Simulation summary

r2SCAN meta-GGA gives hcp gold a mass per unit volume of 18.60 g/cm³, a mean NN distance of 2.904 angstrom, a lattice parameter along the a axis of 2.904 angstrom, a c of 4.817 angstrom and an Au-site bond length averaged over the 12 nearest neighbours of 2.919 angstrom. Measurements on it find a = 2.9, c = 4.88 Å (diffraction). Measurements on Au (ccp, Fm-3m) find a density of 19.32 g/cm³ (293 K). DFT (PBEsol) gives Bi2SeS [R3m] a mass per unit volume of 8.687 g/cm³, a mean NN distance of 2.935 angstrom, a lattice parameter along the a axis of 3.792 angstrom, a c of 24.36 angstrom and a Bi-site bond length averaged over the 6 nearest neighbours of 2.987 angstrom. r2SCAN meta-GGA predicts that orthorhombic ordered Mg$_{0.25}$Zn$_{0.75}$F$_2$ [Immm, #71] has a mass per unit volume of 4.535 g/cm³, a mean NN distance of 2.000 angstrom, a lattice parameter along the a axis of 6.216 angstrom, a cell length b of 6.619 angstrom, a c of 6.629 angstrom and a Zn-site bond length averaged over the 6 nearest neighbours of 2.031 angstrom. DFT (PBEsol) gives tetragonal WPt$_2$In [P4/mmm, #123] a mass per unit volume of 17.61 g/cm³, a mean NN distance of 2.768 angstrom, a lattice parameter along the a axis of 2.857 angstrom, a c of 7.960 angstrom and a Pt-site bond length averaged over the 12 nearest neighbours of 2.844 angstrom. r2SCAN meta-GGA gives cubic TaIrGe [F-43m, #216] (under biaxial strain of -1% in the (110) plane) a mass per unit volume of 13.98 g/cm³, a mean NN distance of 2.572 angstrom, a minimum first-shell coordination distance d$_{min}$ of Ge of 2.572 angstrom, a longest center-to-vertex distance in the Ge coordination polyhedron of 2.591 angstrom and a lattice strain perpendicular to the (110) planes of 0.884 %. r2SCAN meta-GGA gives Hf2CuH2 [I4/mmm] a mass per unit volume of 11.76 g/cm³, a mean NN distance of 2.205 angstrom, a lattice parameter along the a axis of 3.199 angstrom, a c of 11.65 angstrom and a Cu-site bond length averaged over the 20 nearest neighbours of 3.081 angstrom. r2SCAN meta-GGA predicts that cubic Ti$_6$CuPd [Pm-3, #200] has a mass per unit volume of 6.042 g/cm³, a mean NN distance of 2.560 angstrom, a lattice parameter along the a axis of 5.009 angstrom and a Cu-site bond length averaged over the 12 nearest neighbours of 2.795 angstrom. HSE06 hybrid DFT predicts that tetragonal MgHg$_2$Zn$_2$Se$_5$ [I-4m2, #119] has a mass per unit volume of 6.022 g/cm³, a mean NN distance of 2.550 angstrom, a lattice parameter along the a axis of 4.188 angstrom, a c of 29.91 angstrom and a Se-site bond length averaged over the 4 nearest neighbours of 2.575 angstrom. r2SCAN meta-GGA gives tetragonal BeHgSn$_2$As$_4$ [I-42m, #121] a mass per unit volume of 6.189 g/cm³, a mean NN distance of 2.404 angstrom, a lattice parameter along the a axis of 5.895 angstrom, a c of 11.53 angstrom and a Hg-site bond length averaged over the 4 nearest neighbours of 2.640 angstrom. HSE06 hybrid DFT predicts that monoclinic GaIn$_2$BP$_4$ [Pm, #6] has a mass per unit volume of 4.468 g/cm³, a mean NN distance of 2.224 angstrom, a lattice parameter along the a axis of 5.483 angstrom, a cell length b of 3.797 angstrom, a c of 7.749 angstrom and an interaxial angle β in the conventional cell of 90.03 deg. r2SCAN meta-GGA predicts that rhombohedral YAl$_3$N$_4$ [R3m, #160] has a mass per unit volume of 3.858 g/cm³, a mean NN distance of 1.929 angstrom, a lattice parameter along the a axis of 3.220 angstrom, a c of 32.48 angstrom and an Y-site bond length averaged over the 4 nearest neighbours of 2.179 angstrom. HSE06 hybrid DFT gives CaSrBiAsO6 [R3] a mass per unit volume of 6.377 g/cm³, a mean NN distance of 2.008 angstrom, a lattice parameter along the a axis of 5.797 angstrom, a c of 13.63 angstrom and a Ca-site bond length averaged over the 9 nearest neighbours of 2.692 angstrom. DFT (PBEsol) gives HfPd2Al [P4/mmm] a mass per unit volume of 11.13 g/cm³, a mean NN distance of 2.677 angstrom, a lattice parameter along the a axis of 2.980 angstrom, a c of 7.023 angstrom and a shortest Pd–X distance (X any atom) of 2.606 angstrom. r2SCAN meta-GGA gives tetragonal Li$_2$ScBO$_4$ [I-4, #82] a mass per unit volume of 2.872 g/cm³, a mean NN distance of 1.684 angstrom, a lattice parameter along the a axis of 4.420 angstrom, a c of 7.912 angstrom and a Li-site bond length averaged over the 4 nearest neighbours of 2.004 angstrom. r2SCAN+rVV10 gives 2H-cadmium iodide a mass per unit volume of 5.604 g/cm³, a mean NN distance of 3.002 angstrom, a lattice parameter along the a axis of 4.257 angstrom, a c of 6.915 angstrom and a Cd-site bond length averaged over the 6 nearest neighbours of 3.002 angstrom. Experimentally, it has a density of 5.67 g/cm³ (α (C6)) and a = 4.24 Å (CdI2 type). DFT (PBEsol) predicts that hexagonal NdCuSi [P6$_3$/mmc, #194] has a mass per unit volume of 6.693 g/cm³, a mean NN distance of 2.622 angstrom, a lattice parameter along the a axis of 4.128 angstrom, a c of 7.931 angstrom and a Nd-site bond length averaged over the 12 nearest neighbours of 3.100 angstrom. In the lab, NdCuSi (P63/mmc) shows a = 4.21, c = 7.822 Å (diffraction). r2SCAN meta-GGA predicts that trigonal HgZn$_7$S$_7$Se [P3m1, #156] has a mass per unit volume of 4.840 g/cm³, a mean NN distance of 2.352 angstrom, a lattice parameter along the a axis of 3.858 angstrom, a c of 25.59 angstrom and a Hg-site bond length averaged over the 4 nearest neighbours of 2.584 angstrom. r2SCAN meta-GGA predicts that rhombohedral CdSiBr$_6$ [R-3, #148] has a mass per unit volume of 4.716 g/cm³, a mean NN distance of 2.471 angstrom, a lattice parameter along the a axis of 6.527 angstrom, a c of 17.75 angstrom and a mean first-shell distance ⟨R⟩ for the Br site of 2.422 angstrom. r2SCAN meta-GGA gives trigonal Ti$_5$MoN$_6$ [P-3m1, #164] a mass per unit volume of 6.066 g/cm³, a mean NN distance of 2.113 angstrom, a lattice parameter along the a axis of 2.989 angstrom, a c of 14.84 angstrom and a Mo-site bond length averaged over the 6 nearest neighbours of 2.185 angstrom. r2SCAN meta-GGA predicts that hexagonal titanium nitride [P-62m, #189] has a mass per unit volume of 4.910 g/cm³, a mean NN distance of 2.032 angstrom, a lattice parameter along the a axis of 5.093 angstrom, a c of 2.795 angstrom and a N-site bond length averaged over the 5 nearest neighbours of 2.081 angstrom. Measurements on TiN (cubic, Fm-3m) find a density of 5.4 g/cm³ (293 K). r2SCAN meta-GGA gives Sr3VAsO8 [R3m] a mass per unit volume of 4.719 g/cm³, a mean NN distance of 1.874 angstrom, a lattice parameter along the a axis of 5.599 angstrom, a c of 20.09 angstrom and a mean bond length at the V site for 4-fold coordination of 1.706 angstrom. r2SCAN meta-GGA gives trigonal NaCu$_3$SSe [P3m1, #156] a mass per unit volume of 4.142 g/cm³, a mean NN distance of 2.359 angstrom, a lattice parameter along the a axis of 5.050 angstrom, a c of 5.894 angstrom and a Na-site bond length averaged over the 6 nearest neighbours of 3.172 angstrom. r2SCAN meta-GGA predicts that rhombohedral MgSn$_2$ [R-3m, #166] has a mass per unit volume of 5.255 g/cm³, a mean NN distance of 3.024 angstrom, a lattice parameter along the a axis of 4.523 angstrom, a c of 14.00 angstrom and a Sn-site bond length averaged over the 3 nearest neighbours of 3.008 angstrom. HSE06 hybrid DFT predicts that tetragonal ordered GaP$_{0.5}$Sb$_{0.5}$ [I-42d, #122] has a mass per unit volume of 5.003 g/cm³, a mean NN distance of 2.451 angstrom, a lattice parameter along the a axis of 5.805 angstrom, a c of 11.51 angstrom and a mean bond length at the Ga site for 4-fold coordination of 2.513 angstrom.